Calculated properties

| compound | space group | system | experiment | theory | remark | result |
|---|---|---|---|---|---|---|
| ZrHf3Al2C2 | P3m1 | - | - | HISS | - | density of electronic states g(E) within roughly 0.2 eV on either side of the Fermi level 0.233 states/eV per atom |
| Cd3Hg5S6Se2 | P3m1 | - | - | MACE-MPA-0 (machine-learned potential) | - | B0 46 GPa |
| InGaMo2O8 | P-3m1 | - | - | DFT-PBEsol | - | E_f -1.82 eV per atom |
| La2Co3AgSi4 (lanthanum cobalt silver silicide) | C222 | - | - | SevenNet-0 (machine-learned potential) | doubtful: the cell and its end members may not have kept one structure | alloy formation enthalpy from the I4/mmm parent compounds LaAg2Si2 and LaCo2Si2 71.97 meV per atom |
| RuNi3Al4 | Im-3m | - | - | DFT-PBEsol | - | E_f -0.68 eV per atom |
| Y-Pd-Ag compound Y2PdAg | P4/mmm | - | - | DFT (LDA) | - | density of electronic states g(E) within roughly 0.2 eV on either side of the Fermi level 0.781 states/eV per atom |
| NbPtS3Se | P3m1 | - | - | rVV10+SOC | - | density of electronic states g(E) within roughly 0.2 eV on either side of the Fermi level 0.741 states/eV per atom |
| Ba-Sr-Ga compound BaSr2Ga3 | P-1 | - | - | r²SCAN+SOC | - | alloy formation enthalpy from the R-3m parent compounds BaGa and SrGa 2.675 meV per atom |
| strontium metavanadate | C2/m | constrained to the BaV2O6 lattice | - | DFT-PBEsol | - | average nearest-neighbor distance 1.813 Å; average distance from the Sr site to its 6 nearest neighbors 2.561 Å |
| tetragonal LaVO4 | I41/amd | +1% uniaxial strain along [001] | unstrained LaVO4 (P21/c): volume = 13.90 Å³/atom (293 K, diffraction) | PET-OMAD-S+D3(BJ) (machine-learned potential) | - | volume per atom 15.1 Å³ per atom |
| La-Ca compound LaCa | R-3m | - | - | DFT (r2SCAN) | - | theoretical density 3.728 g/cm^3; average nearest-neighbor distance 3.787 Å; unit-cell edge length a 3.787 Å; c-axis length 19.26 Å; average distance from the La site to its 12 nearest neighbors 3.835 Å |
| ScAlN2 | P3m1 | -1.5% uniaxial strain along [11-20] | - | GW (G0W0@r²SCAN) | - | calculated lowest direct bandgap 4.636 eV |
| YSbO4 | Cmmm | - | - | vdW-DF-cx | - | electron effective mass 0.31 mₑ |
| pyrite-type silica | - | 3 GPa | SiO2 (P42/mnm) at ambient pressure: optical gap = 8.75 eV (single crystal, 290 K, optical absorption threshold) | PBE0 | - | calculated lowest direct bandgap 7.547 eV |
| Zr-Fe-Ga compound ZrFe2Ga | Fm-3m | constrained to the TiFe2Ga lattice | - | DFT-PBEsol | - | frequency of the lowest Γ-point optical mode (negative values denote imaginary frequencies) 242.4 cm^-1 |
| Sn5GeSi4C2 | Cm | - | - | DFT-PBEsol | - | volume per atom 21.5 Å³ per atom |